Computed values

When C4O6 in #14 is calculated with HSE06+D3(BJ), the calculated band gap is 5.05 eV.
When MoW3Se8 in #187 is calculated with hybrid DFT (HSE06), the calculated band gap is 1.43 eV.
Experiment gives MnSb2O6 (P321) a band gap of 1.78 eV (nanostructure, photoacoustic spectroscopy). When MnSb2O6 in P-31m is calculated with SCAN, the calculated band gap is 0.82 eV.
When W4S5Se3 in #156 is calculated with HISS+SOC, the calculated band gap is 0.68 eV.